First-principles data

When ZnTe (F-43m) is measured, the band gap is 2.26 eV (298 K).
Task: estimate the HSE06 result for ZnTe in #186.
Answer: computed bandgap 2.32 eV

Q: What does r2SCAN give for Pb₂Hf₃B₄ in #187?
A: The atomic volume is 15.4 Å³ per atom.

Task: estimate the r2SCAN result for PrAu2Ga2 in P4/nmm.
Answer: formation energy per atom -0.73 eV atom⁻¹

Task: estimate the HSE06 result for W₈Cu₇PbO₃₂ in #5.
Answer: atomic volume 11.5 Å³ per atom

Task: estimate the r2SCAN+rVV10 result for cubic TiBaO₃ in #221.
Answer: magnetic moment per atom 0.00 μB/atom

Q: What does r2SCAN give for Hf₂Sc₂₀Ba₄Cs₂Ge₆N₁₇ in #139?
A: The modulus of rigidity is 43 GPa and the Young modulus is 101 GPa.

Q: What does HSE06+D3 give for UPb₂O₅ in #13?
A: The atomic volume is 16.7 Å³ per atom.

Task: estimate the HSE06 result for SrBeF4 in P21/c.
Answer: computed direct band gap 10.05 eV

In experiments on PdSi (Pnma), the density is 7.62 g/cm³ (MnP type, X-ray density).
Task: estimate the r2SCAN result for MnP-type PdSi in Pnma.
Answer: ρ_calc 7.56 g/cm^3, decomposition energy ΔEd (compound minus competing phases) 3 meV atom⁻¹, cohesive energy of the solid 4.89 eV atom⁻¹ and DOS at EF 0.25 per eV per atom

Task: estimate the r2SCAN+rVV10 result for Bi₁₆RuBa₄₀O₁₅ (112) in #107 (remark: may be polar).
Answer: surface energy σ 0.61 J/m^2

Q: What does r2SCAN give for Ni₂Co₃W in #189?
A: The atomic volume is 11.4 Å³ per atom.

Q: What does r2SCAN give for Hᵢ in Nb₂₁Ti₆C₂₆ in #225?
A: The binding energy of a single interstitial H atom is 0.40 eV, the relaxation volume of one H interstitial is -0.1 Å³ and the change in total magnetic moment of the cell on adding one H atom is 0.00 μ_B.

Task: estimate the rev-vdW-DF2 result for InO in I4/mmm.
Answer: atomic volume 14.6 Å³ per atom

Task: estimate the r2SCAN result for TaCuF₆ in #148.
Answer: bulk elastic modulus 16 GPa

In experiments on CdHg4Te5 (alloy, F-43m), the band gap is 0.15 eV (295 K, standard empirical value).
Q: What does r2SCAN+rVV10 give for CdHg₄Te₅ in #4?
A: The computed direct band gap is 0.54 eV.

Q: What does r2SCAN+D4 give for Mo₆HfS₁₄Br₆Cl₆ in #166?
A: The mean surface energy of the equilibrium morphology is 0.20 J/m^2, the area fraction of the dominant facet family in the Wulff shape is 50 %, the Wulff shape flatness is 1.78, the elongation of the equilibrium crystal shape is 1 and the formation energy at a particle size of 5 nm is -0.919 eV atom⁻¹.